DFT results

compound  space group  system  functional  result  expt.
cubic CaGa2O4  Fd-3m  -  DFT-r2SCAN  formation energy -2.4 eV/atom  -
rhombohedral PSi  R-3c  -  r2SCAN+rVV10  volume 21 Å³/atom  PSi (Cmc21): volume = 20.64 Å³/atom (293 K, diffraction)
tetragonal Cs2LiO4V  I-4  -  DD-RSH-CAM with spin-orbit coupling  calculated excess of the least direct gap over the band gap by DD-RSH-CAM 0.00 eV  -
CeHf7O16  P1  -  DFT-HSE06  static dielectric constant 23  -
HfNb12O29  I-4m2  wavelength: 633, thickness: 10  DFT-r2SCAN  least plasma energy over polarisations 0.00 eV; ratio of the second-greatest to the greatest of the three principal plasma energies 1; width of the clear window above the lowest plasmon 1.75 eV; reflectance at 633 nm 9 %; plasmonic quality −ε1/ε2 at 633 nm 0.00; lightness L* 36  -
tetragonal Ge2Mg2NiZn  P-4m2  (1 1 2) slab, nonmagnetic calculation  DFT-PBEsol  surface energy 1.0 J/m2  -
monoclinic IrScSe3  P21/c  nonmagnetic calculation  DFT-r2SCAN  density 7.60 g/cm³; cohesive energy 4.75 eV/atom  -
GaGeSe  R-3m  -  DFT-HSE06  calculated band gap 1.1 eV  -